How well do first-principles methods describe ZrCuGeAs (P4/nmm)?

Lattice constant a. Calculations give 3.712 Å with r²SCAN. In the lab it is 3.716 Å (single crystal, single-crystal X-ray diffraction).

Lattice constant c. Calculations give 9.665 Å with r²SCAN. Experiment gives 9.564 Å (single crystal, single-crystal X-ray diffraction).